Simulation summary

MgSnO₃ (R3m), biaxially strained by -1% in the (0001) plane by rev-vdW-DF2 -> strain perpendicular to the (0001) plane 1.153 %
WSSe, two-dimensional (2D) nanosheet, +2% equibiaxial in-plane strain by HSE (remark: doubtful) -> EA 4.4 eV
Cu₂GaInSe₄ (I4̄) by PET-OMat-S (machine-learned potential) -> mean atomic volume 24 Å^3/atom
PbMgS2 (P3m1) by HSE06@PBE -> computed band gap Eg 1.9 eV
wurtzite ZnS (P63mc), started as wurtzite by HSE -> computed band gap Eg 3.3 eV; vs expt.: band gap 3.91 eV (2H, 2 K, gap at Gamma)
ordered Sn₀.₂₅Si₀.₇₅O₂ (Fmm2), pressure: 1 GPa by SevenNet-l3i5 (machine-learned potential) -> mean atomic volume 20 Å^3/atom
Pb₂PTaO₆ (Amm2) by GGA-PBEsol -> mean atomic volume 14 Å^3/atom
SbO₂ (Fm3̄m) by GGA-PBEsol -> calculated density 7.110 g/cm³, mean NN distance 2.268 Å, lattice parameter a 5.237 Å, minimum Sb–neighbor distance d_min 2.268 Å; vs expt.: SbO2 (phase not stated): density 6.641 g/cm³ (powder, specific gravity, heated at 740-830 C for 21 h)
anti-NiAs-type NbN by r2SCAN+rVV10 (remark: doubtful: the pseudopotential, basis or grid may have caused an error) -> formation energy -1.1 eV per atom; vs expt.: NbN (phase not stated): formation enthalpy -56.2 kcal/mol (298 K)
zinc-blende SiC, uniaxially strained by -2.4% along [001] by PET-OMat-S (machine-learned potential) -> mean atomic volume 10 Å^3/atom; vs expt.: unstrained SiC (F-43m): volume 10.35 Å³/atom (diffraction)
tetragonal PbTiO₃ (P4mm), pressure: 16 GPa by WC -> computed band gap Eg 1.5 eV
ZrWMo₄N₆ (P3m1), uniaxially strained by +1.5% along [11̄00] by CHGNet 0.3.0 (machine-learned potential) -> strain-induced change in total energy 0.710 meV/atom, stress along the uniaxial loading direction (positive for tension) 1.825 GPa